monoclinic Ni1 Si4 Ti3 [#6], +1.5% uniaxial strain parallel to [010]
functional: DFT-LDA
V/N: 13 A^3/atom

A-type Gd2O3, +0.8% uniaxial strain parallel to [0001]
functional: SevenNet-0+D3(BJ) (machine-learned potential)
V/N: 14 A^3/atom
measured: unstrained Gd2O3 (Ia-3): volume = 15.80 Å³/atom (293 K, diffraction)

face-centered cubic Sn
functional: GFN1-xTB (tight binding)
bulk modulus B_0: 188 GPa
measured: Sn (I41/amd): bulk modulus = 53 GPa

Sc5AlN6 [R3], on the lattice of Ga5AlN6
functional: DFT (PBEsol)
m_e*: 1.62 m0

monoclinic Ge1 Pd1 Pt3 Si3 [#6]
functional: DFT (PBE)
unit cell dimension a: 5.680 angstrom
unit-cell edge length b: 3.639 angstrom
c lattice constant: 6.069 angstrom
crystallographic density D_x: 11.23 g cm⁻³
average nearest-neighbor distance ⟨d_NN⟩: 2.455 angstrom
angle between the a and c axes of the conventional cell: 90.17 deg

trigonal Al2 N1 P1 [#156], +2% biaxial strain parallel to (0001)
functional: PET-MAD-S 1.6 (machine-learned potential)
remark: without LO-TO splitting
highest phonon wavenumber at q = 0 (without LO–TO splitting): 662 cm⁻¹

orthorhombic Au1 I1 Te2 [#51]
functional: r2SCAN meta-GGA
longest Au–X distance (X = first-shell neighbor): 2.713 angstrom

hexagonal F9 Mg3 Mn1 Rb1 [#188]
functional: PBE+U
unit cell dimension a: 7.343 angstrom
c lattice constant: 11.40 angstrom

α-B [#166]
functional: AM05
lowest zone-centre optic mode frequency (negative when imaginary): 485.5 cm⁻¹

SnO2 [P42/nmc]
functional: B3LYP
computed direct gap E_g,dir: 3.059 eV
measured: SnO2 (P42/mnm): band gap = 3.54 eV

delafossite AuAlO2 [#166]
functional: DFT-LDA
reciprocal of the direction-averaged inverse hole effective mass: 0.373 m0
G_VRH: 80.06 GPa
Young's modulus (Voigt–Reuss–Hill average): 212.9 GPa
C11: 341.2 GPa
C12: 109.8 GPa

Pt3Zn3Sn2 [Pmm2], +2% biaxial strain in the (010) plane
functional: DFT (PBE)
remark: doubtful
energy difference ΔE with respect to the unstrained lattice: 6.103 meV atom⁻¹

trigonal S [#152]
functional: PBE+D3
C33: 115.4 GPa
C44: 6.65 GPa
Voigt-Reuss-Hill Poisson ratio ν_VRH: 0.266
measured: S (amorphous, glassy): Poisson's ratio = 0.379 (273 K)

cubic S2 Sn1 [#227]
functional: DFT (PBEsol)
unit cell dimension a: 10.35 angstrom
crystallographic density D_x: 4.377 g cm⁻³
average nearest-neighbor distance ⟨d_NN⟩: 2.572 angstrom
measured: S2 Sn1 (P-3m1): density = 4.5 g/cm³ (288 to 298 K)

rhombohedral Na2 Nb1 O6 Ta1 [#146]
functional: DFT (PBEsol)
G_VRH: 66.21 GPa
Young's modulus (Voigt–Reuss–Hill average): 169.4 GPa
C11: 236.3 GPa
C12: 74.12 GPa
C13: 77.33 GPa

orthorhombic Mo1 N3 W2 [#38], +1% biaxial strain parallel to (001)
functional: DFT (PBEsol)
V/N: 10 A^3/atom

monoclinic Al6 As1 Sb5 [#6], +3% strain along [100], no Poisson relaxation
functional: PET-MAD-S 1.6 (machine-learned potential)
energy difference ΔE with respect to the unstrained lattice: 7.885 meV atom⁻¹
uniaxial tensile stress (negative in compression): 2.864 GPa

PbAg4Sb2 [R-3m]
functional: DFT (PBE)
ΔE_f: 0.0 eV/atom

tetragonal Co1 Cu1 Fe1 Ti1 [#99]
functional: r2SCAN meta-GGA
remark: doubtful
magnetization M: 0.7 μB per atom

ScAlNb2O8 [C222], +2.4% biaxial strain in the (010) plane
functional: DFT (PBEsol)
computed direct gap E_g,dir: 1.858 eV

α-quartz SiO2 [#154], +1.2% biaxial strain parallel to (0001)
functional: DFT (PBE)
unit cell dimension a: 5.090 angstrom
c lattice constant: 5.504 angstrom
crystallographic density D_x: 2.424 g cm⁻³
average nearest-neighbor distance ⟨d_NN⟩: 1.626 angstrom
shortest Si–neighbor distance in the first coordination shell: 1.626 angstrom
longest Si–X distance (X = first-shell neighbor): 1.628 angstrom
measured: unstrained SiO2 (α-quartz, P3121): a = 4.913, c = 5.405 Å; unstrained SiO2 (β-quartz (low-temperature, trigonal), P3121): density = 2.65 g/cm³ (298 K)

bromargyrite (AgBr), relaxed from the rocksalt structure
functional: DFT (PBEsol)
V/N: 23 A^3/atom
measured: volume = 24.07 Å³/atom (diffraction)

hexagonal Al1 B1 N2 [#187]
functional: SCAN
computed direct gap E_g,dir: 2.804 eV

tetragonal Cl1 Cu1 Mg1 P1 [#119]
functional: PET-MAD-S 1.6 (machine-learned potential)
remark: without LO-TO splitting
highest phonon wavenumber at q = 0 (without LO–TO splitting): 405 cm⁻¹

Heusler Co2MnGa [Fm-3m], +1.5% uniaxial strain along [110]
functional: SevenNet-l3i5 (machine-learned potential)
V/N: 12 A^3/atom

monoclinic Hg1 Pb6 Te8 Zn1 [#10]
functional: optB88-vdW
m_e*: 0.14 m0

orthorhombic Ge1 Na2 O3 [#36]
functional: r2SCAN meta-GGA
remark: doubtful
reciprocal of the direction-averaged inverse hole effective mass: 3.420 m0

trigonal Ge1 Pb2 Se3 [#164]
functional: SCAN
remark: doubtful: the gap is so narrow that the bands may be inverted
m_e*: 0.10 m0

monoclinic Hf1 O6 Ti1 Zn2 [#12]
functional: MACE-MPA-0 (machine-learned potential)
remark: without LO-TO splitting
highest phonon wavenumber at q = 0 (without LO–TO splitting): 730 cm⁻¹

tetragonal perovskite BaTiO3, -2% uniaxial strain parallel to [100]
functional: GW (G₀W₀@PBE)
computed direct gap E_g,dir: 3.939 eV
measured: unstrained BaTiO3 (tetragonal, P4mm): smallest direct gap = 3.13 eV (single crystal, 298 K, from k^2 extrapolation, optical absorption edge)

tetragonal Al4 Cu15 [#123]
functional: EAM (force field)
V/N: 12 A^3/atom

rhombohedral Cl6 Ni1 Ti1 [#146]
functional: rev-vdW-DF2
max. atomic spin moment m_s: 1.388 μB